Calculated properties

crystal; symmetry; case; theory; remark; v_t (polycrystal) [km/s]; elastic Debye temperature θ_D [K]; expt.
ordered CdSe0.5Te0.5; R3m; -; DFT-r2SCAN; -; 1.619; 170.8; -
Al3P2Sb; Imm2; -; DFT-PBE; -; 3.574; 412.4; -
CdSc2S4; P1; -; MACE-MPA-0 (machine-learned potential); -; 1.953; 216.0; -
InLi7O4; C2/m; -; DFT-PBE; -; 2.106; 299.5; -
TaNb; Cmmm; on the lattice of TaMo; DFT-PBE; -; 2.076; 272.3; unstrained TaNb (alloy, Im-3m): Debye temperature 260 K (calorimetric, low-temperature specific heat)
Al7PAs6; R3; -; DFT-PBEsol; -; 3.381; 396.9; -
WAl; Cmmm; -; DFT-r2SCAN; -; 2.795; 376.0; -
Si4GeSn3; P2; -; DFT (LDA); -; 3.092; 352.1; -
TiMoSi2; Pmmm; -; DFT (LDA); -; 3.788; 525.1; -
GaAl3P2Sb2; P-4m2; -; DFT-PBE; -; 3.092; 349.4; -
ordered Ta0.5Nb0.5Sb; P1; P1 configuration, 69% heteroatomic pairs; PET-OMAD-S (machine-learned potential); -; 2.514; 304.3; -
H2CdGeO4; Pm; -; DFT-PBEsol; -; 3.237; 519.5; -
Cd2AsI; P3m1; -; PBE+D3(BJ); doubtful: the k-mesh, or the interpolation on it, may be too coarse; 0.994; 104.4; -
ordered Ta0.75Nb0.25C; P2/c; -; SevenNet-l3i5 (machine-learned potential); -; 3.554; 525.7; -
Al2PAs; R3m; -; PBE+D4; -; 3.820; 454.5; -
Ti2VCN2; C2/m; ordered, space group C2/m; PET-MAD-S 1.6 (machine-learned potential); -; 5.335; 835.3; -